Calculated properties

* triclinic C10H4N2S2 in P-1, triclinic: PET-OMAD-S+D3(BJ) (machine-learned potential) volume 11.7 Å^3/atom; vs lab value: volume = 12.78 Å³/atom (173 K, diffraction)
* tetragonal V3Pt5 intermetallic in P4/mmm, tetragonal: optB88-vdW volume 14.7 Å^3/atom